| compound | symmetry | measured | functional | result |
|---|---|---|---|---|
| Mo1 Si2 Ti1 V4 | P-4m2, tetragonal | - | r2SCAN meta-GGA | formation energy -0.5 eV per atom |
| Bi(IO3)(SO4) (bismuth iodate sulfate) | P2_1/c, monoclinic | - | r2SCAN+rVV10 | calculated band gap 3.9 eV |
| HfGe | Pnma | - | r2SCAN meta-GGA | spin polarisation of the current, negative for the minority spin 0.00 %; lowest plasma frequency of any direction 2.47 eV; highest plasma frequency of any direction 2.72 eV; resistivity times mean free path 40.6 10⁻¹⁶ Ω m²; resistivity times mean free path, along the best axis 37.7 10⁻¹⁶ Ω m²; resistivity times mean free path, along the worst axis 45.0 10⁻¹⁶ Ω m² |
| Mg1 O6 Te1 Ti1 | P4_2nm, tetragonal | - | r2SCAN+U, at 300 K with vibrations | volume at 300 K with vibrations by r2SCAN+U 10.91 Å³ per atom |
| Be2SiO4 (beryllium silicate) | I-42d, tetragonal | Be2SiO4 (phenacite, R-3): bulk modulus 212.8 GPa (single crystal, 298 K, adiabatic) | r2SCAN, Reuss's bound at 300 K | Reuss bulk modulus at 300 K by r2SCAN 197.0 GPa |
| SrC2 | Cmce | SrC2 (I4/mmm): volume 19.09 Å³/atom (diffraction) | HSE06+D3 | volume 18 Å³ per atom |
| As1 Fe2 Mn2 Se2 | P2_1/m, monoclinic | - | r2SCAN meta-GGA | volume 18 Å³ per atom |
| C2 Ca2 O3 Zr3 | R-3m, rhombohedral | - | r2SCAN meta-GGA | bulk modulus 170 GPa |